Calculated properties

Crystal & Symmetry & System & Functional & Remark & Result & experiment \\
\hline
A15 SnZr₃ & Pm3̄n & - & PBEsol & - & volume 22 Å³/atom & volume 22.31 Å³/atom (diffraction) \\
rhombohedral ordered Ge₂.₅Si₀.₅N₄ & R3̄m & -1.2% [11̄00] uniaxial strain & r²SCAN & - & energy relative to the unstrained cell 2.264 meV/atom; uniaxial stress, positive in tension -5.927 GPa & - \\
tetragonal Al₃As₂P & I4̄m2 & - & GFN1-xTB (tight binding) & without LO-TO splitting & highest zone-center phonon 401 cm-1 & - \\
ordered In₀.₇₅Ga₀.₂₅Se₀.₇₅S₀.₂₅ & - & ultrathin sheet, strained +2.4% along both in-plane axes & revPBE+D3(BJ) & - & electron effective mass 0.19 m_e & - \\
MgO₄Sn₃ & - & ultrathin sheet & PBEsol & doubtful & hole mass (harmonic mean over directions) 8.070 m_e & - \\
monoclinic Al₂InO₈ScSn₂ & Pm & under 3 GPa & r²SCAN & doubtful & electron effective mass 0.70 m_e & - \\
monoclinic ordered Ge₀.₅Si₀.₅O₂ & P2/c & +1% equibiaxial strain in (001) & r²SCAN & - & electron effective mass 0.32 m_e & - \\
rhombohedral ordered In₀.₅Ga₀.₅AlSe₃ & R3 & - & SevenNet-l3i5 (machine-learned potential) & - & lowest optical phonon at the zone centre (negative if imaginary) 29.00 cm⁻¹ & - \\
GeSe & - & ultrathin sheet, strained +1.5% along both in-plane axes & PBEsol & - & energy relative to the unstrained cell 3.237 meV/atom; mean in-plane stress, positive in tension 0.960 N/m & - \\
SnSi4Ge5 & Cm & - & PBE & - & hole mass (harmonic mean over directions) 0.121 m_e & - \\
monoclinic Mo₃ReS₅Se₃ & Pm & +1.5% equibiaxial strain in (001) & r²SCAN+rVV10 & - & density of states within about 0.4 eV of the Fermi level 0.284 states/eV per atom & - \\
PbFe2HfO6 & R3 & - & PBE & - & density 8.031 g/cm³; mean distance to the nearest neighbour 2.023 Å; lattice constant a 5.441 Å; lattice constant c 14.36 Å; mean distance from the Hf site to its 6 nearest neighbours 2.109 Å & - \\